Task: estimate the WC result for Mg3H2Cl4 [I4/mmm].
Answer: computed widest gap near the Fermi level 3.678 eV and computed gap between filled and empty levels 3.678 eV

Task: estimate the HSE06 result for a neutral Al vacancy (site 1 of 3) in GaAl3N4 [P3m1] (32-atom cell).
Answer: computed widest gap near the Fermi level 1.722 eV, computed gap between filled and empty levels 1.005 eV, net spin moment of the cell 3 μB and largest spin moment on one atom 0.528 μB
As measured, Al0.75Ga0.25N (alloy, wurtzite, P63mc) has a band gap of 5.25 eV (film, 300 K, deep-UV photoluminescence).